At the revPBE level, Fe3Ru [Pm-3m] (remark: doubtful: it includes the strain energy of another functional's geometry) shows an enthalpy of formation of 0.3 eV/atom. At the PBE+D3(BJ) level, a two-dimensional (2D) nanosheet of ordered GaTe0.5Se0.5 [P-3m1, no. 164] (2 layers) shows a computed electronic band gap of 1.1 eV. When GaTe0.5Se0.5 (alloy, monoclinic, C2/m) is measured, the band gap is 1.8 eV (nanostructure, photoluminescence). According to PBEsol, a neutral sulfur-on-selenium antisite defect in ordered ZnS0.5Se0.5 [R3m, no. 160] (28-atom cell) has a computed largest gap near E_F of 1.494 eV and a computed energy of the lowest unoccupied state relative to the highest occupied state of 1.494 eV. According to r²SCAN, TiZrCN [P4/mmm, no. 123] has a DOS within ~0.2 eV of E_F of 0.317 states/eV per atom and a mean magnitude of the group velocity on the Fermi surface of 6.410 10⁵ m/s. At the HSE06@PBE level, a 3C-silicon carbide(110) slab [F-43m, no. 216] (6.2 Å film, hydrogen-capped) shows a computed smallest direct gap of 3.444 eV. Measurements on bulk SiC (3C, F-43m) find a smallest direct gap of 6.0 eV (298 K). At the LAK level, a neutral tellurium vacancy (next to 3 Mo) in ordered W0.5Mo0.5SeTe [P3m1, no. 156] (24-atom cell) shows a net spin magnetic moment per cell of 0.001 μ_B and a highest spin moment of any atom of 0.002 μ_B. According to LDA, Ni3Cu3Sb2 [P-4m2, no. 115] has a DOS within ~0.4 eV of E_F of 0.534 states/eV per atom. According to PBE, the (10-10) surface of Os [P63/mmc] (11.9 Å film) has a DOS within ~0.2 eV of E_F of 0.914 states/eV per atom. At the HSE06@PBE level, ordered Si0.5Ge0.5 [R-3m, no. 166] (under -1% of biaxial strain in the (0001) plane ({111} on the underlying cubic axes)) shows a computed largest gap near E_F of 0.843 eV and a computed energy of the lowest unoccupied state relative to the highest occupied state of 0.843 eV. Measurements on Si0.5Ge0.5 (alloy, amorphous) find an optical gap of 1.45 eV (film, hydrogenated a-Si,Ge:H, about 50 at.% Ge, glow discharge, Tauc plot). According to SCAN, titania-II (remark: doubtful: it includes the strain energy of another functional's geometry) has an enthalpy of formation of -3.4 eV/atom. In experiments on TiO2 (P42/mnm), the formation enthalpy is -943.9 kJ/mol (298 K, CODATA review of thermochemical data). According to MACE-MPA-0+D3(BJ) (machine-learned potential), an In3Al3P3Sb2As(10-10) slab [P31m, no. 157] (6.3 Å film) has a surface energy of 0.5 J m⁻². According to PBEsol, NiSi2 [Fm-3m] has a lattice parameter along the a axis of 5.389 Å, a crystallographic density D_x of 4.875 g/cm3, a mean nearest-neighbour (NN) spacing of 2.333 Å and a minimum nearest-neighbour distance of 2.333 Å. In experiments on it, a = 5.393 Å (CaF2 type) and the density is 4.83 g/cm³ (cubic, 298 K). At the LDA level, a neutral Zr vacancy in Sr2ZrTiO6 [I4/m] (40-atom cell) (remark: doubtful: the moment doesn't fit the electron count, so bands are partly filled on this k-mesh) shows a net spin magnetic moment per cell of 1.765 μ_B and a highest spin moment of any atom of 0.275 μ_B. According to rVV10, Lu2S3 [R-3c] has a hole conductivity effective mass (directional harmonic mean) of 0.519 mₑ. According to PBEsol, gahnite (zinc aluminate) has an enthalpy of formation of -2.7 eV/atom. In experiments on it, the formation enthalpy is -493.6 kcal/mol (gahnite, 298 K). At the MACE-MPA-0+D3(BJ) (machine-learned potential) level, ordered Ba0.5Sr0.5Hf0.5Ti0.5O3 [Pmmm, no. 47] shows an enthalpy of formation of -3.5 eV/atom.